SrIn2As2 (P63/mmc); PET-OMat, Reuss's bound at 300 K, on a structure that the potential relaxed and DFT didn't; B_0: 41 GPa
calcium metagermanate perovskite (Pnma); AM05; B_0: 180 GPa [observed: bulk modulus = 198 GPa (perovskite)]
CuAl2-type Zr2Ni; vdW-DF-cx; B_0: 129 GPa [observed: bulk modulus = 119 GPa (CuAl2 (C16) type, extrapolated to 0 K)]
sphene (calcium titanium silicate) (C2/c); r²SCAN; B_0: 136 GPa [observed: bulk modulus = 131.4 GPa (titanite A2/a, isothermal, high-pressure A2/a phase, fit to data above 3.6 GPa, K' fixed at 4, high-pressure X-ray diffraction)]
zinc-blende ZnSe; PET-MAD, Reuss's bound at 300 K, on a structure that the potential relaxed and DFT didn't; B_0: 59 GPa [observed: bulk modulus = 61.8 GPa]
titanium tin carbide MAX phase; PBE+D3; B_0: 150 GPa [observed: bulk modulus = 152 GPa (211 MAX phase, hexagonal, powder, 300 K, high-pressure synchrotron XRD in DAC)]
clinopyroxene CaFeSi2O6; r2SCAN0, Reuss's bound, as under hydrostatic pressure; B_0: 117 GPa [observed: bulk modulus = 118 GPa (single crystal, single-crystal X-ray P-V data to 9.97 GPa)]
w-indium nitride; r²SCAN; B_0: 140 GPa [observed: bulk modulus = 126 GPa (wurtzite)]
titanium indium carbide Ti2InC (P6_3/mmc); LAK; B_0: 132 GPa [observed: bulk modulus = 148 GPa (MAX phase)]
tetragonal cerium vanadate (I4_1/amd); r2SCAN+U; B_0: 114 GPa [observed: bulk modulus = 125 GPa (zircon, powder, 300 K, high-pressure synchrotron XRD)]
hcp holmium (P6_3/mmc); LDA; B_0: 48 GPa [observed: bulk modulus = 40.2 GPa (hexagonal)]
B2 ruthenium aluminide (Pm-3m); HSE06+D3; B_0: 248 GPa [observed: bulk modulus = 208 GPa (polycrystal, experimental column of Table 8)]